Within DFT (r2SCAN), ZnAg3 (P63/mmc) is found to have a volume of 16.5 Å³/atom.
Within DFT-PBE, Ti3PbBa2O9 (P3m1, trigonal) is found to have a volume of 13.3 Å³/atom.
CdSnGe2O7 (C2) was studied in MACE-MPA-0 (machine-learned potential), where its volume equals 13.4 Å³/atom.
Within DFT-PBE, Pt3W (I4/mmm, tetragonal) is found to have a volume of 15.5 Å³/atom.
Within DFT-PBEsol, Ga3P2As (I-4m2, tetragonal) is found to have a volume of 20.9 Å³/atom.
Within DFT (LDA), LiNS3 (R-3c, rhombohedral) is found to have a volume of 15.3 Å³/atom.
GaIn3N4 (C2/m, monoclinic) was studied in DFT-PBEsol, where its volume equals 11.8 Å³/atom.
Within PET-OMat-S (machine-learned potential), VTa (Pm-3m, cubic) is found to have a volume of 15.9 Å³/atom.
TiZrNb2O8 (I4/mmm, tetragonal) was studied in DFT-PBEsol, where its volume equals 10.1 Å³/atom.
WRe3S4Se4 (P-6m2, hexagonal) was studied in PBE+D3(BJ), where its volume equals 18.0 Å³/atom.
GaAl3PSbAs2 (Pm) was studied in GFN1-xTB (tight binding), where its volume equals 22.9 Å³/atom.
Within DFT-PBE, MnNa2Cl4 (Pbam, orthorhombic) is found to have a volume of 23.4 Å³/atom. In the lab, it shows a volume of 22.66 Å³/atom (diffraction).
tetragonal SiS2 (I-42d, tetragonal) was studied in PBEsol+D3 (remark: doubtful: it relaxed to a cell whose proportions differ from the given one's by over 8%), where its volume equals 20.6 Å³/atom. In the lab, SiS2 (I-42d) shows a volume of 21.34 Å³/atom (diffraction).
ZnMgGe2O6 (R3, rhombohedral) was studied in DFT (LDA), where its volume equals 9.6 Å³/atom.
Within DFT-PBEsol, HfO2 (P42/nmc, tetragonal) is found to have a volume of 10.9 Å³/atom. Experimentally, HfO2 (P21/c) has a volume of 11.53 Å³/atom (diffraction).
Ge3Sn (Pmn21, orthorhombic) was studied in RPBE, where its volume equals 28.4 Å³/atom.
Within DFT (LDA), Ga2ScPO7 (Cm, monoclinic) is found to have a volume of 11.4 Å³/atom.
La2OSe2 (P21/c) was studied in MACE-MPA-0 (machine-learned potential), where its volume equals 24.7 Å³/atom.
NiCoSi2 (Pmm2, orthorhombic) was studied in DFT-PBEsol, where its volume equals 11.1 Å³/atom.
Within SevenNet-0 (machine-learned potential), Zn2SiO4 (Pbam, orthorhombic) is found to have a volume of 9.5 Å³/atom. Experiment gives Zn2SiO4 (R-3) a volume of 12.52 Å³/atom (diffraction).
Within DFT-PBEsol, CsRbSb2O6 (Fm-3m) is found to have a volume of 13.7 Å³/atom.
Within SevenNet-0 (machine-learned potential), α-Ta2C is found to have a volume of 14.0 Å³/atom. In the lab, it shows a volume of 13.77 Å³/atom (293 K, diffraction).
Al2NiCo (P21, monoclinic) was studied in PET-OMat-S (machine-learned potential), where its volume equals 12.2 Å³/atom.
Within PET-OMAD-S (machine-learned potential), ZnHgSeTe (R3m, rhombohedral) is found to have a volume of 28.3 Å³/atom.
Ti2PbBaO6 (I4mm, tetragonal) was studied in MACE-MPA-0 (machine-learned potential), where its volume equals 14.2 Å³/atom.
ε-SnCu3 (Pmmn, orthorhombic) was studied in MACE-MPA-0 (machine-learned potential), where its volume equals 14.4 Å³/atom. As measured, it has a volume of 14.05 Å³/atom (diffraction).
Within EAM (force field), Al2AgTi (P4/mmm, tetragonal) (remark: doubtful: it relaxed to a cell whose proportions differ from the given one's by over 8%) is found to have a volume of 17.3 Å³/atom.
Within DFT-PBEsol, PdNiCo10Fe2Mn2 (I4/mmm, tetragonal) is found to have a volume of 10.7 Å³/atom.
W3VGe2Si6 (C2/m, monoclinic) was studied in DFT-PBEsol, where its volume equals 13.6 Å³/atom.
Within GFN1-xTB (tight binding), AlGa4As2P2Sb (Cm, monoclinic) is found to have a volume of 23.7 Å³/atom.
rock-salt SnSe (Fm-3m) was studied in revTPSS, where its volume equals 26.9 Å³/atom. Measurements on it find a volume of 27.27 Å³/atom (diffraction).
SnHfS4 (Imma, orthorhombic) was studied in DFT-PBEsol, where its volume equals 22.8 Å³/atom.